tricobalt boride (Co$_3$B) [P$\bar{3}$m1, #164] by DFT-PBEsol → DOS near E$_F$ (about ±0.2 eV) 0.951 states/eV per atom, average Fermi velocity 2.932 10⁵ m/s, spin polarization near the Fermi level -49.85 %, maximum spin magnetic moment on a single atom 1.706 Bohr magnetons [measured: Co3B (Pnma): ordered moment = 1.116 μB (for Co, saturation magnetization)]
B$_6$N$_5$P [Cm, #8], biaxially strained by +1.6% in the (001) plane, cell otherwise fixed by r2SCAN+rVV10 (remark: doubtful: the gap is so narrow that the bands may be crossed or inverted) → computed E$_g$ (direct) 0.071 eV
SnSiO4 [Cmmm], -0.5% uniaxial strain along [100] by DFT-PBE → a-axis lattice constant 6.296 Å, length of lattice vector b 6.504 Å, c-axis length 2.986 Å, crystal density 5.725 g/cm^3, mean nearest-neighbour distance 1.850 Å, minimum first-shell distance around Si 1.767 Å
AuAlCl$_4$ [R$\bar{3}$m, #166] by DFT (LDA) → mean atomic volume 20 Å3/atom